Simulation summary

crystal & symmetry & case & functional & remark & result & lab value \\
\hline
Hf3AlC2 MAX phase & P63/mmc & - & r²SCAN+rVV10, from the optical spectrum & - & conduction-electron plasma energy 3.71 eV & - \\
WMo2NiB3 & Cmcm & gap: HSE06 & r²SCAN, with independent particles & - & thickness needed to block 193 nm light to OD 3 43 nm; optical constant n of the film at a wavelength of 193 nm 2.08; Im(ñ) of the film at 193 nm 2.42 & - \\
TiNiSi-type HoPdAl & - & - & r2SCAN meta-GGA & - & average volume per atom 19.4 A^3/atom & - \\
La2MgNi9 & R3m & - & r2SCAN meta-GGA & the magnetic order is undecided & highest magnetic moment on any atom 0.36 μ_B; magnetisation μ0M 0.14 T; absolute value of the spin polarization at EF 48 %; energetic preference for ferromagnetism over the lowest-lying alternative ordering 2 meV per magnetic atom & - \\
3R-TaS2 & - & - & r²SCAN+rVV10 & - & formation energy -1.21 eV atom⁻¹ & TaS2 (P63/mmc): formation enthalpy -354 kJ/mol (powder, Kubaschewski's thermochemical tables) \\
RaMn2As2 & I4/mmm & - & HSE06 hybrid DFT & - & calculated bandgap energy 1.14 eV & - \\
Cu5As & Cmmm & - & r²SCAN+rVV10 & - & bulk modulus B 151 GPa & - \\
Si2BP & I-42d & temperature: 900, bands: hse06, carriers: electrons, doping: 19 & perturbation theory (r²SCAN) & - & electronic dielectric constant supplied to AMSET 10.3 & - \\
Zr4Cd2O & C2/m & - & isotropic Eliashberg theory in r²SCAN & - & isotropic Eliashberg Tc 2.6 K & - \\
In5SnSb3Te & P1 & - & Boltzmann equation in r²SCAN+rVV10 & without scattering by electrons & r2SCAN Boltzmann-transport lattice thermal conductivity anisotropy (highest/lowest direction) at 300 K 1.04; lowest directional κL at 300 K (r2SCAN, phonon BTE) 5.58 W/m·K; directionally averaged lattice thermal conductivity κL at 300 K from the r2SCAN phonon BTE 5.69 W/m·K & - \\
LiCuAl2Te4 & I-4 & - & r²SCAN+rVV10 & - & r2SCAN-BTE phonon thermal conductivity at 300 K, maximised over all directions 7.30 W/m·K & - \\
Zn5Te4Se & P3m1 & - & r2SCAN meta-GGA & - & bulk modulus B 52 GPa & - \\
Cu2GeTe2S & Cmc21 & - & r2SCAN meta-GGA & - & formation energy -0.16 eV atom⁻¹ & - \\
ScAg2In4 & P4/mmm & - & r2SCAN meta-GGA & - & density 7.73 g/cm^3; signed distance to the hull of all other phases (positive above) 20 meV per atom; atomization energy per atom 3.00 eV atom⁻¹; electronic DOS g(EF) 0.34 per eV per atom & - \\
MgCd4Se5 & I-4 & - & TASK & - & calculated min. direct gap minus Eg (TASK mGGA) 0.00 eV & - \\
Gd4SiS3 & I4/mmm & - & r2SCAN meta-GGA & - & average volume per atom 22.9 A^3/atom & - \\
double perovskite Ba2CoReO6 & - & - & r²SCAN+U & - & bulk modulus B 141 GPa & - \\
MgHgSeS & P3m1 & - & perturbation theory (r²SCAN) & - & electronic dielectric constant supplied to AMSET 6.4 & - \\
LaRhPdGe2 & P4/nmm & - & anisotropic Eliashberg theory in r²SCAN & - & anisotropic Migdal–Eliashberg critical temperature Tc calculated with r²SCAN 0.4 K & - \\
chalcopyrite BeSnP2 (110) & - & - & r²SCAN+rVV10 & - & surface formation energy 1.15 J m⁻² & - \\
NaTlO & P63mc & - & r2SCAN meta-GGA & - & average volume per atom 20.0 A^3/atom & - \\
PbZrO4 & P2/c & temperature: 300, grain: 20 & r2SCAN meta-GGA & - & r2SCAN-BTE phonon thermal conductivity at 300 K, maximised over all directions 10.65 W/m·K; average LTC at 300 K excluding isotope scattering, from r2SCAN Boltzmann transport calculations 9.13 W/m·K; fractional four-phonon contribution to the inverse lifetime of heat-carrying phonons at 300 K from Boltzmann transport theory at the r2SCAN level 3.5 %; r2SCAN BTE mean free path Λ50 at 50% thermal conductivity accumulation at 300 K 48.4 nm; phononic thermal conductivity κph parallel to the crystallographic a axis at 300 K from the BTE at the r2SCAN level 9.93 W/m·K; lattice thermal cond. κ_latt ∥ b (T = 300 K, r2SCAN, Boltzmann eq.) 6.97 W/m·K & - \\
Cr5Se8 & C2/m & - & r²SCAN, for the best-conducting or the mean polarisation & above a zero of ε1 at 0.43 eV that is too damped to count & lowest plasmon excitation energy (polarization-averaged or polarized along the best-conducting direction) 20.22 eV & - \\
PbGa2Te4 & Cccm & - & HSE06 hybrid DFT & - & calculated bandgap energy 1.30 eV & - \\